DFT results

With PBEsol, we obtain for Mo2SbS2 (space group P2_1/m, #11) (-2% biaxial strain parallel to (001)) a longest distance from S to its first shell of neighbours of 2.543 Å and a strain normal to the (001) plane of 1.894 %. With LDA, we obtain for CuAu-ordered Ga2PAs (space group P-4m2) (+2% biaxial strain in the (100) plane, other dimensions held) a computed smallest direct gap of 0.623 eV. When GaP0.5As0.5 (alloy, F-43m) is measured, the smallest direct gap is 2.04 eV (polycrystal, 1e+17 carriers per cm³, 300 K, electroreflectance). With AM05, we obtain for GeSb2SeTe3 (space group Imm2, #44) a volume of 30.7 Å³/atom. With PBE0@PBE, we obtain for ZrPtS4 (space group P2/m, #10) (-1.5% axial strain in the [010] direction) a computed band gap of 1.89 eV. Calculations on FePt4Co3 (space group P-4m2, #115) (+0.75% biaxial strain parallel to (001)) with EAM (force field) yield an energy relative to the unstrained cell of 0.668 meV/atom and a mean in-plane stress, positive in tension of 1.070 GPa. Calculations on SrAl2HfO6 (space group R32, #155) (cell parameters taken from BaAl2HfO6) with r²SCAN yield a mean electron mass of 0.64 m_e. Calculations on CaMg2Bi2 (space group P-3m1, #164) with PBEsol yield a lowest optical phonon at the zone centre (negative if imaginary) of 57.73 cm⁻¹. Calculations on SnCdO2 (space group P4mm, #99) (cell parameters taken from SnZnO2) with LDA yield a density of states within about 0.4 eV of the Fermi level of 0.310 states/eV per atom. With PBE, we obtain for LiLaZn4Ge4 (space group P4mm, #99) (remark: doubtful: it includes the strain energy of another functional's geometry) an energy of formation of -0.25 eV/atom. With PBEsol, we obtain for a 2D slab of VReS4 an electron affinity of 4.39 eV. With MACE-MPA-0 (machine-learned potential), we obtain for La2Co3 (space group Cmce, #64) (+2% biaxial strain parallel to (001)) an energy relative to the unstrained cell of 3.027 meV/atom and a mean in-plane stress, positive in tension of 1.219 GPa. Calculations on Ag3YBr6 (space group Fm-3m, #225) with MACE-MPA-0 (machine-learned potential) yield an energy of formation of -0.75 eV/atom. Calculations on V2GaN (space group P6_3/mmc, #194) (+2% axial strain in the [0001] direction) with PBEsol yield a density of states within about 0.2 eV of the Fermi level of 0.800 states/eV per atom, an energy relative to the unstrained cell of 3.020 meV/atom and a uniaxial stress, positive in tension of 4.119 GPa. With PBEsol, we obtain for Pd2MnNiO4 (space group P2/m) a density of 7.624 g/cm³, a mean distance to the nearest neighbour of 1.935 Å, a lattice constant a of 4.954 Å, a lattice constant b of 2.859 Å, a lattice constant c of 6.216 Å and a β of the conventional cell of 105.0 °. Calculations on Rb2AgYCl6 (space group Fm-3m, #225) (cell parameters taken from Rb2AgSbCl6) with PBEsol yield a hole mass (harmonic mean over directions) of 0.822 m_e. With rSCAN, we obtain for SrCaCu2Bi4 (space group P4mm) (remark: doubtful) a density of states within about 0.2 eV of the Fermi level of 0.446 states/eV per atom. With r²SCAN, we obtain for PdHfO3 (space group R-3, #148) (+3% axial strain in the [0001] direction) a volume of 12.7 Å³/atom. Calculations on wurtzite mercuric sulfide (space group P6_3mc, #186) with PBE0 yield a computed smallest direct gap of 1.091 eV. Experiment gives HgS (P3121) a band gap of 2.1 eV (red form). Calculations on Pt3Pd (space group Cmmm) with revPBE yield a density of states within about 0.2 eV of the Fermi level of 1.801 states/eV per atom. Calculations on HfWO5 (space group Pmma, #51) (under 10 GPa) with PBEsol yield a lattice constant a of 7.250 Å, a lattice constant b of 3.775 Å, a lattice constant c of 6.114 Å, a density of 8.779 g/cm³, a mean distance to the nearest neighbour of 1.897 Å and a shortest distance from Hf to its first shell of neighbours of 1.933 Å. Calculations on SrTaP2Br (space group Ima2, #46) with PET-OMAD-S (machine-learned potential) yield an energy of formation of -0.86 eV/atom. With SCAN, we obtain for MgZnO2 (space group P3m1, #156) (P3m1 site ordering, fraction of unlike pairs = 50%) (remark: doubtful: it includes the strain energy of another functional's geometry) an energy relative to the P3m1 order with 33% unlike pairs of -2.407 meV/atom. Calculations on ω-tungsten diboride (+0.5% biaxial strain parallel to (10-10)) with PBE yield a density of states within about 0.4 eV of the Fermi level of 0.287 states/eV per atom, an energy relative to the unstrained cell of 1.025 meV/atom and a mean in-plane stress, positive in tension of 3.611 GPa. With LDA, we obtain for gray antimony (Sb) a volume of 29.4 Å³/atom. As measured, Sb (R-3m) has a volume of 30.20 Å³/atom (diffraction).